Computed values

We ran DFT-PBEsol on CdB2CSi (Ima2) (at 9 GPa) and found that its volume per atom is 11.8 Å^3/atom. We ran DFT (LDA) on TaNbCN (R3m, rhombohedral) and found that its near-Fermi-level density of states (DOS, window half-width ≈ 0.2 eV) is 0.294 states/eV per atom and its ⟨v_F⟩ is 7.734 10⁵ m/s. Measurements on SiS2 (bulk chain structure of edge-sharing tetrahedra, Ibam) find a highest zone-centre phonon of 630 cm⁻¹ (Raman). We ran DFT-PBEsol on HP3-SiS₂ (remark: without LO-TO splitting) and found that its highest optical phonon frequency at Γ is 542 cm^-1. When Ba₂FeNiO₆ (P4/mmm, tetragonal) is calculated with DFT-PBEsol (remark: doubtful: it includes the strain energy of another functional's geometry), the E_f is -1.77 eV atom⁻¹. We ran DFT-PBE on an ultrathin sheet of SnTe and found that its ionization energy is 4.14 eV. We ran DFT-PBEsol on Cs₂ZrBr₃I₃ (R3m, rhombohedral) (+1% biaxial strain in the (0001) plane) and found that its calculated bandgap energy is 1.92 eV. When GeSi₅ (P3m1, trigonal) (+2% uniaxial strain along [0001]) is calculated with GFN1-xTB (tight binding), the volume per atom is 22.6 Å^3/atom. We ran DFT-r2SCAN on Ba₃HfSn₂O₉ (P4/mmm, tetragonal) and found that its electron effective mass m* is 0.28 m_e. When VSiC2 (P3m1) is calculated with PET-OMat-S (machine-learned potential), the isotropic shear modulus μ (Hill approximation) is 81.68 GPa, the polycrystalline Young's modulus (Hill) is 215.5 GPa, the elastic modulus C11 is 344.4 GPa, the elastic modulus C12 is 113.8 GPa, the elastic modulus C13 is 127.7 GPa and the elastic modulus C33 is 363.4 GPa. We ran PET-MAD-S 1.6 (machine-learned potential) on WSe₃ (P4̄2₁m, tetragonal) (remark: doubtful; without LO-TO splitting) and found that its highest optical phonon frequency at Γ is 357 cm^-1. As measured, BaTe (Fm-3m) has a density of 5.13 g/cm³ (298 K) and a = 7 Å (cF8). When rock-salt BaTe (Fm3̄m, cubic) is calculated with DFT-PBE, the ρ is 4.992 g/cc, the mean nearest-neighbour distance is 3.532 angstrom, the unit-cell edge length a is 7.064 angstrom and the average nearest-neighbor distance at the 6-coordinate Ba site is 3.532 angstrom. We ran DFT-PBE on Cu₂InAlS₄ (P3̄m1, trigonal) and found that its elastic modulus C33 is 240.8 GPa, its elastic modulus C44 is 5.36 GPa, its Poisson's ratio (Hill) is 0.374 and its harmonic average of the effective mass of holes over crystal directions is 0.782 m_e.